First-principles data

Calculations on BN in P-6m2 (+3% biaxial strain in the (0001) plane) with HSE06 yield a calculated energy band gap of 5.51 eV. When unstrained BN (P-6m2) is measured, the optical gap is 6.04 eV (deep-UV cryogenic micro-photoluminescence of the exciton).

Calculations on Sc2ZnSiO6 in P21/c with WC yield a calculated energy band gap of 4.30 eV.

Calculations on monoclinic lithium metaborate ((001) biaxial strain, ε∥ = -1.5%, ε⊥ = 0) with HSE06@PBE yield a calculated energy band gap of 7.61 eV. Experimentally, unstrained LiBO2 (P21/c) has an optical gap of 7.56 eV (vacuum-UV transmission cutoff).

Calculations on ordered In1.5Al0.5O3 in R3 with LDA yield a calculated energy band gap of 1.48 eV.